Computed values

Task: estimate the r²SCAN result for Au3NbSeTe3 (R3m).
Answer: E_form -0.34 eV atom⁻¹

Q: What does r2SCAN+D3(BJ) give for monoclinic C8H18As2O4 (C2/m) (at 1 GPa) (remark: doubtful)?
A: The hole conductivity effective mass (directional harmonic mean) is 3.493 m₀.

Q: What does Stillinger-Weber (force field) give for rhombohedral ZnCd6S3Te4 (R3m) (remark: without LO-TO splitting)?
A: The highest-frequency Γ mode without LO–TO splitting is 353 cm⁻¹.

Q: What does r²SCAN give for hexagonal Al3Fe2Ce (P6/mmm) (remark: doubtful)?
A: The atomic volume is 17.0 Å3/atom.

Task: estimate the GGA-PBEsol result for monoclinic Ti4HfN (C2/c) (+3.6% biaxial strain in the (010) plane).
Answer: atomic volume 15.9 Å3/atom

Task: estimate the PBEsol+SOC result for CeRu2P2 (I4/mmm).
Answer: electronic density of states near the Fermi level (within about 0.2 eV) 0.977 states/eV per atom

Task: estimate the PBEsol+SOC result for tetragonal NiPt2Lu (P4/mmm).
Answer: electronic density of states near the Fermi level (within about 0.2 eV) 0.791 states/eV per atom, highest spin moment of any atom 0.300 Bohr magnetons and maximum absolute site-resolved orbital moment m_orb 0.020 Bohr magnetons

Q: What does HSEsol give for Rh7Ag (Fm-3m) (-2.4% biaxial strain in the (001) plane)?
A: The electronic density of states near the Fermi level (within about 0.2 eV) is 0.847 states/eV per atom, the strain energy Es is 20.24 meV atom⁻¹ and the mean in-plane normal stress in the tension-positive convention is -10.65 GPa.

Task: estimate the r²SCAN result for A15 PtCr3.
Answer: electronic density of states near the Fermi level (within about 0.2 eV) 1.407 states/eV per atom

Q: What does r²SCAN give for Ti7GaN2 (Fm-3m)?
A: The Poisson's ratio (Hill) is 0.317, the speed of sound (longitudinal, polycrystalline) is 7.254 km s⁻¹, the transverse sound velocity vt of the polycrystalline aggregate is 3.757 km s⁻¹ and the elastic Debye temperature θD is 518.7 K.

Q: What does GGA-PBEsol give for tetragonal Bi2SnGaAl (I-4m2)?
A: The atomic volume is 25.5 Å3/atom.

In experiments on unstrained Pd (Fm-3m), the volume is 14.75 Å³/atom (diffraction).
Q: What does GFN1-xTB (tight binding) give for cubic Pd (Fm-3m) (+0.75% biaxial strain in the (111) plane)?
A: The atomic volume is 15.9 Å3/atom.

Q: What does PET-OMat-S (machine-learned potential) give for orthorhombic Cu3Co (Cmmm) (remark: without LO-TO splitting)?
A: The highest-frequency Γ mode without LO–TO splitting is 265 cm⁻¹.

Q: What does PET-OMat-S (machine-learned potential) give for cubic NiIr7 (Fm-3m) (+1.5% uniaxial strain along [110])?
A: The atomic volume is 14.3 Å3/atom.

Q: What does r²SCAN give for Nb8Mn (I4/mmm)?
A: The volumetric mass density is 8.594 g cm⁻³, the mean distance to the closest neighbouring atom is 2.756 Å, the cell length a is 9.761 Å, the lattice parameter c is 3.238 Å and the mean bond length between the Mn site and its 8 nearest neighbours is 2.721 Å.

Q: What does r²SCAN give for Zr2IrNiGe4 (Pm) (+3% uniaxial strain along [001])?
A: The electronic density of states near the Fermi level (within about 0.2 eV) is 0.326 states/eV per atom, the strain energy Es is 5.978 meV atom⁻¹ and the σ_uniaxial (tensile > 0) is 3.554 GPa.

Q: What does r2SCAN+D3(BJ) give for trigonal V2S3Se (P3m1) (on the lattice of Cr2S3Se)?
A: The magnetization M is 0.31 μ_B/atom.

Q: What does r2SCAN+rVV10 give for Ti2SnS3Se3 (P3m1) (-1.5% uniaxial strain along [1-100])?
A: The atomic volume is 21.9 Å3/atom.

Q: What does PET-OMat-S+D3(BJ) (machine-learned potential) give for orthorhombic YCa3NP2 (Immm) (+0.75% uniaxial strain along [001])?
A: The strain energy Es is 0.494 meV atom⁻¹ and the σ_uniaxial (tensile > 0) is 0.990 GPa.

Task: estimate the r²SCAN result for monoclinic Co2Cd2RbKCl12 (C2).
Answer: E_form -1.31 eV atom⁻¹

Q: What does DFT-LDA give for Si2CGe (Cmm2) (+2% uniaxial strain along [001])?
A: The electronic density of states near the Fermi level (within about 0.4 eV) is 0.059 states/eV per atom.

Task: estimate the r²SCAN result for orthorhombic Na3PS4 (Pmn21).
Answer: E_form -1.02 eV atom⁻¹

Q: What does r²SCAN give for monoclinic SnCdAsSb (Cc) (+2% uniaxial strain along [001])?
A: The atomic volume is 31.8 Å3/atom.

Task: estimate the r2SCAN+D3(BJ) result for CO2 (R-3m) (at 0.5 GPa).
Answer: median of the energy distribution of optical transitions 10.03 eV

Q: What does vdW-DF give for trigonal Sn2HfSSe5 (P3m1)?
A: The calculated lowest direct bandgap is 1.139 eV.

Task: estimate the r2SCAN+D3(BJ) result for trigonal ReMoS4 (P-3m1) (at 0.5 GPa).
Answer: atomic volume 17.6 Å3/atom

Task: estimate the r²SCAN result for orthorhombic Au2Ni (Cmmm) (Amm2 order).
Answer: volumetric mass density 16.42 g cm⁻³, mean distance to the closest neighbouring atom 2.679 Å, cell length a 4.106 Å, lattice constant b 12.25 Å and lattice parameter c 3.642 Å

Task: estimate the r²SCAN result for Mn2CSb (P63/mmc).
Answer: electronic density of states near the Fermi level (within about 0.2 eV) 0.448 states/eV per atom, spin polarization near the Fermi level -17.22 %, arithmetic mean of the Voigt and Reuss shear moduli 26.69 GPa, VRH Young's modulus 73.91 GPa, elastic modulus C11 207.1 GPa and elastic modulus C12 108.9 GPa

Task: estimate the GFN1-xTB (tight binding) result for wurtzite GeC (P63mc) (-1.5% biaxial strain in the (0001) plane).
Answer: calculated lowest direct bandgap 3.105 eV

Task: estimate the GGA-PBEsol result for Hf2Se3 (C2/m).
Answer: E_form -1.29 eV atom⁻¹

Task: estimate the PBEsol+DMFT result for tetragonal In2Co2Ir2FeMn (P-4m2).
Answer: largest persistent d-electron local moment in the paramagnet 3.813 Bohr magnetons and maximum instantaneous local moment of a d shell 3.939 Bohr magnetons

Task: estimate the DFT-LDA result for rhombohedral InAg2NaCl6 (R3) (remark: doubtful: it includes the strain energy of another functional's geometry).
Answer: E_form -1.17 eV atom⁻¹